Q: What does AM05 give for trigonal BaSi2 [P-3m1]?
A: The density of states within about 0.4 eV of the Fermi level is 0.333 states/eV per atom.

Q: What does DFT-LDA give for MgCdTe2 [C2/m] (remark: doubtful: the average over energy may be far from the value at the Fermi level itself, and can even change the other way)?
A: The density of states within about 0.4 eV of the Fermi level is 0.362 states/eV per atom.

Q: What does GGA-PBEsol give for the (100) surface of In2AsSb [P4/nmm] (8.5 Å film)?
A: The theoretical band gap is 0.00 eV.
When InAs0.50Sb0.50 (alloy, zinc blende, F-43m) is measured, the band gap is 0.11 eV (film, 5 K, magneto-infrared transmission).

Task: estimate the MACE-MPA-0 (machine-learned potential) result for Ag5Cu2Au [Pmm2, orthorhombic].
Answer: bulk modulus 94 GPa

Q: What does r2SCAN+rVV10 give for Cu2InSeS2 [Cc, monoclinic]?
A: The density of states within about 0.4 eV of the Fermi level is 0.475 states/eV per atom.

Task: estimate the MACE-MPA-0 (machine-learned potential) result for Ta3VMn4Co8 [Pm-3m, cubic].
Answer: bulk modulus 192 GPa

Task: estimate the PBEsol+D3(BJ) result for the (100) facet of Ba2Si3O8 [P21/c, monoclinic] (12.4 Å film).
Answer: electron affinity 1.46 eV

Q: What does TM give for V_W[0] (site 3 of 3) in TaW5Mo2 [Pbam, orthorhombic] (32-atom cell)?
A: The density of states within about 0.4 eV of the Fermi level is 0.516 states/eV per atom.

Task: estimate the r2SCAN+SOC result for the (010) facet of Pt4Pd3 [Immm, orthorhombic] (9.8 Å film).
Answer: theoretical band gap 0.00 eV

Q: What does optB86b-vdW+SOC give for the (111) facet of Fe [Fm-3m, cubic] (5.9 Å film) (remark: doubtful)?
A: The work function is 5.35 eV.
Experimentally, Fe (Im-3m) has a work function of 4.81 eV ((111) face).

Q: What does GGA-PBEsol give for La5In3 [I4/mcm, tetragonal]?
A: The volume is 31.0 Å³/atom.

Task: estimate the HSE result for the (100) facet of Sn3O4 [Pbam, orthorhombic] (18.2 Å film).
Answer: ionization energy 5.59 eV